Calculated properties

MgCd₂Se₃ (space group No. 4) / PBEsol (remark: doubtful: it relaxed to a cell whose proportions differ from the given one's by over 8%) / volume: 27 Å³/atom
ordered MgSe₀.₈Te₀.₂ (space group No. 119) / LDA / volume: 27 Å³/atom
ScCuOTe (space group No. 25) / optB88-vdW / volume: 18 Å³/atom
NiSiN₂ (space group No. 156) / MACE-MPA-0 (machine-learned potential) / volume: 10 Å³/atom
BiMnPbO₅ (space group No. 12) / PBE+U / volume: 16 Å³/atom
GaB3N2As2 (space group Pmm2) / rVV10 / volume: 15 Å³/atom
WGeSiO₆ (space group No. 3) / PET-MAD-S 1.6 (machine-learned potential) / volume: 16 Å³/atom
Co₆ZnGeC₂ (space group No. 123), -0.8% biaxial strain in the (001) plane / LDA / volume: 10 Å³/atom
Mg₁₇La₂ (space group No. 194), -3% biaxial strain in the (11-20) plane / PET-MAD-S 1.6 (machine-learned potential) / volume: 23 Å³/atom [lab value: unstrained Mg17La2 (P63/mmc): volume = 25.05 Å³/atom (diffraction)]
2H-GaP, -1.5% biaxial strain in the (0001) plane / GFN1-xTB (tight binding) / volume: 22 Å³/atom [lab value: unstrained GaP (F-43m): volume = 20.24 Å³/atom (diffraction)]
Hf₃GeO₈ (space group No. 65), at 6 GPa / PBEsol / volume: 10 Å³/atom
ordered PbZr₀.₅Ti₀.₅O₃ (space group No. 38) / SevenNet-l3i5 (machine-learned potential) / volume: 14 Å³/atom